First-principles data

With r²SCAN+rVV10, we obtain for C$_{4}$H$_{4}$N$_{4}$O$_{8}$ (P-1, #2) a volume per atom of 10.0 Å³ per atom. In experiments on it, the volume is 10.70 Å³/atom (diffraction).